Simulation summary

r2SCAN predicts that GaMn₆ZrSi₅ (P6̄m2, hexagonal) (remark: doubtful: it includes the strain energy of another functional's geometry) has a heat of formation of -0.39 eV/atom.

MACE-MPA-0+D3(BJ) (machine-learned potential) predicts that H₄Hg₂As₂BrCl (Pmm2, orthorhombic) has a heat of formation of -0.17 eV/atom.

PBEsol+D3(BJ) gives Cu₃KRb₂P₂ (R3̄m, rhombohedral) (remark: doubtful: it includes the strain energy of another functional's geometry) a heat of formation of -0.22 eV/atom.

MACE-MPA-0 (machine-learned potential) predicts that cubic Rh₂CuO₄ has a heat of formation of -0.81 eV/atom.

N12 predicts that ScPo (P6₃/mmc, hexagonal) has a heat of formation of -0.59 eV/atom.

PBEsol predicts that Mg₆SiGe₃ (Cm, monoclinic) has a heat of formation of -0.15 eV/atom.

SevenNet-l3i5 (machine-learned potential) predicts that trirutile-type Bi₂MgO₆ has a heat of formation of -1.24 eV/atom.

rev-vdW-DF2 gives RuCrBr₆ (C2/m, monoclinic) a heat of formation of -0.65 eV/atom.

LAK predicts that NiCoRu₄Ta₂ (P4/mmm, tetragonal) (remark: doubtful: it includes the strain energy of another functional's geometry) has a heat of formation of -0.15 eV/atom.

r2SCAN+D3(BJ) gives Al₄GaSbAs₄ (Imm2, orthorhombic) (remark: doubtful: it includes the strain energy of another functional's geometry) a heat of formation of -0.49 eV/atom.

SevenNet-0 (machine-learned potential) predicts that CuAgRu₆ (C2/m, monoclinic) (remark: doubtful: it relaxed to a cell whose proportions differ from the given one's by over 8%) has a heat of formation of 0.37 eV/atom.

rev-vdW-DF2 predicts that Re₂Nb₂S₇Te (Pm, monoclinic) (remark: doubtful: it includes the strain energy of another functional's geometry) has a heat of formation of -0.90 eV/atom.

LDA gives Ti6W5Ru (Immm) (remark: doubtful: it includes the strain energy of another functional's geometry) a heat of formation of -0.07 eV/atom.

HSE06 gives InCs₂H₄F (P4/mmm, tetragonal) a heat of formation of -0.63 eV/atom.

PBEsol gives ScMnRh2 (P4/mmm) a heat of formation of -0.56 eV/atom.

MS-PBEl predicts that Al₅NiAgRh (P3m1, trigonal) has a heat of formation of -0.46 eV/atom.

optB88-vdW gives Ru₈Si (I4/mmm, tetragonal) (remark: doubtful: it includes the strain energy of another functional's geometry) a heat of formation of 0.04 eV/atom.

r2SCAN gives CdMoF6 (P63/mmc) a heat of formation of -2.29 eV/atom.

r2SCAN predicts that CdZn₂Pd₃Y₃ (Amm2, orthorhombic) has a heat of formation of -0.76 eV/atom.

PBEsol+D3(BJ) gives Ba2MgCd4Al3 (P-4m2) (remark: doubtful: it includes the strain energy of another functional's geometry) a heat of formation of -0.18 eV/atom.

PBEsol predicts that YC₂ (C2/m, monoclinic) has a heat of formation of -0.32 eV/atom. Experiment gives YC2 (I4/mmm) a formation enthalpy of -91 kJ/mol (Knudsen effusion mass spectrometry at 2270-2550 K).

r2SCAN predicts that Ag₃Ru₄W (I4/mmm, tetragonal) has a heat of formation of 0.55 eV/atom.

r2SCAN+D4 predicts that Al₄P₃Bi (I4̄2m, tetragonal) (remark: doubtful: it includes the strain energy of another functional's geometry) has a heat of formation of -0.48 eV/atom.

WC predicts that ScGa2YN4 (Pmm2) (remark: doubtful: it includes the strain energy of another functional's geometry) has a heat of formation of -1.00 eV/atom.